[AM05] ordered In0.75Ga0.25P in R-3m, rhombohedral, at 6 GPa (remark: doubtful): density of electronic states g(E) within roughly 0.2 eV on either side of the Fermi level = 0.455 states/eV per atom
[r2SCAN] CuAl3As2S2 in P-4m2, tetragonal: formation enthalpy = -0.77 eV/atom
[HLE17] Mn4Co2SiGe in P-4m2, tetragonal: density of electronic states g(E) within roughly 0.2 eV on either side of the Fermi level = 0.841 states/eV per atom, spin polarization P close to the Fermi level = -59.77 %, largest single-site spin moment (m_max) = 3.533 μ_B
[MEAM (force field)] alpha-Ti in P6_3/mmc, hexagonal: volume per atom = 17.4 Å³/atom; vs experiment: volume 17.64 Å³/atom (diffraction)
[LDA] IrTeBr in C2/m, monoclinic: average electron effective mass = 0.39 m0
[PET-OMat-S (machine-learned potential)] FeIr9Cu2 in P4/mmm, tetragonal: formation enthalpy = 0.12 eV/atom
[r2SCAN] tetragonal SrHfO3, at 3 GPa: harmonic mean of the directional hole effective masses = 2.224 m0
[GW (G0W0 from PBEsol)] Sr2Al2O5 in Immm, orthorhombic: computed E_g = 4.34 eV
[PET-OMAD-S (machine-learned potential)] ordered Mg3Ga0.5Al0.5 in P4/mmm, tetragonal (remark: without LO-TO splitting): highest-frequency Γ mode without LO–TO splitting = 266 cm⁻¹
[MACE-MPA-0 (machine-learned potential)] CaBiS2Br in C2/m, monoclinic: lowest q = 0 optical phonon frequency ν_opt (minus sign if imaginary) = 33.17 cm⁻¹
[PBE0] LaRuSbO6 in P312, trigonal: largest single-site spin moment (m_max) = 1.577 μ_B
[PBEsol] Mo2CrNiN in P4/mmm, tetragonal, on the lattice of Mo2CrPtN: average nearest-neighbour interatomic distance = 2.137 Å, ⟨d_NN⟩ (Ni site, 12-fold coordination) = 2.814 Å